Calculated properties

Crystal; Space group; System; Functional; Remark; Result; experimental value
HfS3; #11; two-dimensional (2D) nanosheet, 1-layer; HSE06@PBE; -; calculated E_gap 2.03 eV; bulk HfS3 (monoclinic P2_1/m, P21/m): band gap 2.45 eV (single crystal, UV-VIS absorption)
matlockite-type BaFI; P4/nmm; neutral I vacancy, 24-atom cell; PBEsol; -; "mean radial shift ⟨Δr⟩ of the defect's first neighbours (negative if inward) -0.016 Å; largest atomic shift in the host crystal 0.077 Å"; -
Al2GaO6Sc; #146; -; PBE; -; "calculated largest gap near EF 4.228 eV; calculated energy gap between occupied and unoccupied states 4.228 eV"; -
lithium niobate-type GeO3Zn; -; Bi dopant on a Zn site (Bi_Zn), Bi doping level: 12.5%; r2SCAN; -; "a 5.117 Å; unit-cell parameter c 13.20 Å; average distance from the dopant site to its 3 nearest neighbors 2.238 Å; relative change in mean atomic volume 4.696 %"; -
Bi3Se4; #166; two-dimensional (2D) nanosheet, 1-layer; MACE-MPA-0 (machine-learned potential); doubtful: it includes the strain energy of another functional's geometry; E_f -0.35 eV atom⁻¹; -
Mo; Im-3m; -; r2SCAN; -; average DOS within approximately ±0.4 eV of the Fermi level 0.570 states/eV per atom; -
Ca4Te3Se; Pm-3m; -; HSE06@PBE; -; "calculated largest gap near EF 2.471 eV; calculated energy gap between occupied and unoccupied states 2.471 eV"; -
1T'-MoTe2; -; two-dimensional (2D) nanosheet, 1-layer; PBE+D3(BJ); doubtful; average DOS within approximately ±0.2 eV of the Fermi level 0.258 states/eV per atom; -
Co3Pd; Pmmm; (110) surface, 4.1 Å film; PBEsol; -; magnetic moment 1.46 Bohr magnetons per atom; -
Fe5Ni; #65; (010) slab, 5.9 Å thick film; PBEsol; -; electron work function 5.01 eV; -
IrO2; P42/mnm; (100) surface, 4.5 Å film; MACE-MPA-0 (machine-learned potential); -; surface energy 1.62 J/m2; -
AlAs2Ga; #156; Pb dopant on an Al site (Pb_Al) (site 3 of 3), 1/12 substitution; PBE; doubtful: it includes the strain energy of another functional's geometry; substitutional energy 2.01 eV; -
AlB2-type NbB2; P6/mmm; -; r2SCAN; -; calculated E_gap 0.00 eV; band gap 0 eV (a metal, no gap)
O5RuW; #6; -; r2SCAN; -; average DOS within approximately ±0.4 eV of the Fermi level 0.259 states/eV per atom; -
Br3N3PdTa2; #8; two-dimensional (2D) nanosheet, 1-layer; PBE+D3(BJ); doubtful; ionization potential 6.07 eV; -
GaAlNAs; P3m1; neutral H interstitial, 36-atom cell; LDA; -; average DOS within approximately ±0.4 eV of the Fermi level 0.168 states/eV per atom; -
CuMg2GaS4; I-42m; -; PBEsol; -; "reciprocal of the direction-averaged inverse hole effective mass 0.783 m0; maximum phonon frequency at Γ (simulation cell) 372.9 cm⁻¹"; -
ε-H2Hf; #139; neutral vacancy on the Hf sublattice (V_Hf), H-rich limit, 48-atom supercell; optB86b-vdW; doubtful: it includes the strain energy of another functional's geometry; defect formation energy 0.16 eV; -
InGaS3; R3c; (11-20) surface, 6.4 Å film; HSE06@PBE; -; calculated E_gap 2.04 eV; bulk InGaS3 (P61): band gap 2.73 eV (imaging spectroscopic ellipsometry)
γ-AlLiO2; -; neutral Al antisite on the Li site (Al_Li), 32-atom supercell, elemental reference states; RPBE+D3; doubtful: it includes the strain energy of another functional's geometry; defect formation energy 4.25 eV; -
MoReS2Te2; #156; Bi dopant on a Te site (Bi_Te) (next to 3 Re), 1/8 substitution; PBE+D3(BJ); -; average DOS within approximately ±0.4 eV of the Fermi level 0.319 states/eV per atom; -
AuGeLu; #186; -; PBE; doubtful; average DOS within approximately ±0.2 eV of the Fermi level 0.126 states/eV per atom; -
GeS2Sb2Te2; #160; -; vdW-DF-cx; doubtful: it includes the strain energy of another functional's geometry; E_f -0.28 eV atom⁻¹; -
NiCu2; I4/mmm; (001) surface, 21.1 Å film; PW91; -; surface energy 1.84 J/m2; -